Within PBEsol, Fe$_2$CoNiB$_4$ (space group Pm) (under biaxial strain of +3% in the (010) plane, other dimensions fixed) is found to have a density of states within about 0.2 eV of the Fermi level of 0.471 states/eV per atom, a spin polarisation near the Fermi level of -49.12 %, a largest spin moment on one atom of 0.883 μB and a mean in-plane stress, positive in tension of 17.34 GPa. AlAg (space group R-3m) was studied in PBEsol (remark: doubtful), where its mean Fermi velocity equals 9.412 10⁵ m/s. SrSc$_2$ZrO$_6$ (space group I$\bar{4}$2m) was studied in rigid-ion Morse (force field), where its volume equals 12.7 Å³/atom. Within PBEsol, WP$_2$ (space group C2/m) ([010]–[001] shear strain: +4.5%) is found to have a mean distance to the nearest neighbour of 2.375 Å, a shortest distance from P to its first shell of neighbours of 2.187 Å and a longest distance from P to its first shell of neighbours of 2.789 Å. Within r2SCAN+rVV10, 2H-CuInO2 (space group P63/mmc) (-1.2% biaxial strain in the (0001) plane) is found to have a volume of 13.3 Å³/atom. Measurements on unstrained CuInO2 (R-3m) find a volume of 13.60 Å³/atom (diffraction). Within PBE+D3(BJ), V$_2$SSe$_2$ (space group P$\bar{3}$m1) (P = 1 GPa) (remark: doubtful) is found to have a density of states within about 0.2 eV of the Fermi level of 0.607 states/eV per atom and a spin polarisation near the Fermi level of 77.19 %. IrCu$_5$ (space group R$\bar{3}$m) (P = 1.5 GPa) was studied in PBEsol, where its volume equals 12.8 Å³/atom. Within LDA, TiAlO3 (space group R3c) is found to have a magnetic moment of 0.20 μB/atom.